DFT results

## cristobalite-type PON (I2_12_12_1)
HSE results
E_form: -1.2 eV atom⁻¹
experiment: PON (alloy, I-42d): formation enthalpy -371.7 kJ/mol (298 K, high-temperature solution calorimetry in sodium molybdate melt)

## GeSeS (P2_1/c)
r²SCAN+rVV10 results
G: 10 GPa
elastic modulus: 26 GPa

## TaAg3S4 (P-43m)
r²SCAN results
lattice thermal conductivity along the a axis at 300 K from the Boltzmann transport equation with r2SCAN: 2.18 W/m·K
lattice thermal cond. κ_latt ∥ b (T = 300 K, r2SCAN, Boltzmann eq.): 2.18 W/m·K
κ_L,c(300 K) from DFT (r2SCAN) + phonon BTE: 2.18 W/m·K
mean free path above which phonons carry half of the heat at 300 K (Boltzmann transport, r²SCAN): 85.3 nm
isotopically pure average lattice thermal conductivity at 300 K (r2SCAN, BTE): 2.18 W/m·K
r2SCAN BTE 4ph share of heat-carrying phonon scattering at T = 300 K: 35.0 %

## Ni4MgO8 (R-3m), temperature: 300
Boltzmann equation in the hybrid HSE06 results
average phonon linewidth-to-frequency ratio at 300 K from the Boltzmann transport equation with HSE06: 0.70 %
HSE06 BTE fraction of phonon thermal conductivity arising from intermode tunneling at 300 K: 1.00 %

## CrSeBr (Pmmn)
r²SCAN+rVV10 results
mean free path above which phonons carry half of the heat at 300 K (Boltzmann transport, r²SCAN): 26.8 nm
r2SCAN BTE 4ph share of heat-carrying phonon scattering at T = 300 K: 10.0 %

## Os2Si3 (Pbcn)
r²SCAN with the gap of HSE06, with independent particles results
highest principal refractive index n_max (λ → ∞): 4.08
oscillator energy in the single-oscillator model of refractive index dispersion: 4.3 eV

## Tl2BaTe2 (P-3m1)
r²SCAN+rVV10 results
E_form: -1.0 eV atom⁻¹

## RhSi2 (Fm-3m)
PBEsol with the coupling to phonons results
electronic specific heat coefficient γ: 3.95 mJ/(mol K²)

## NaCl-type ErAs
r²SCAN results
G: 62 GPa
elastic modulus: 149 GPa

## ULu2O6 (Immm)
r²SCAN results
mass density: 10.49 g/cm^3
energy relative to the most stable decomposition products: -51 meV atom⁻¹
cohesive energy of the solid: 7.16 eV atom⁻¹

## As4O5Cl2 (P2_1/c)
an optimally tuned hybrid (PBE-based, with a spin-orbit correction) results
calculated band gap indirectness (E_dir − E_g) from the optimally tuned hybrid: 0.00 eV

## HfC2N4 (Pbcn)
HSEsol results
calculated direct gap E_g^dir: 3.73 eV
mass density: 3.78 g/cm^3
energy relative to the most stable decomposition products: 49 meV atom⁻¹

## Ga2Cu2SeS3 (C2), temperature: 300, mass of: Ga, mass: 27.0
Boltzmann equation in r²SCAN, with Ga's mass set to 27 results
directionally averaged κ_L at 300 K from the r2SCAN phonon BTE with one element's mass altered: 7.03 W/m·K
largest eigenvalue of κ_lat (r2SCAN, phonon BTE, T = 300 K, one element's mass altered): 7.75 W/m·K
r2SCAN BTE phonon thermal conductivity κ_ph in the direction of poorest heat conduction at 300 K, with one element assigned a different mass: 6.05 W/m·K
lattice thermal conductivity anisotropy κ_max/κ_min at 300 K with one element's mass changed (BTE, r2SCAN): 1.28
direction-averaged κ_L at 300 K without isotope scattering (r2SCAN phonon BTE, modified atomic mass for one element): 7.08 W/m·K
mean relative phonon linewidth at 300 K (BTE, r2SCAN, one element's mass changed): 2.42 %

## Pd3Ca2Ge (R-3m)
r²SCAN results
atomic volume: 19 Å³ per atom

## GaAlSb2 (R3m)
phonons at Γ and the response to a field (r²SCAN+rVV10) results
static relative permittivity supplied to AMSET: 13.7
effective polar optical phonon energy ħω_po: 32 meV

## Li2CsBS3 (Pnma)
r²SCAN+rVV10 results
mass density: 2.67 g/cm^3
energy relative to the most stable decomposition products: -11 meV atom⁻¹
cohesive energy of the solid: 4.04 eV atom⁻¹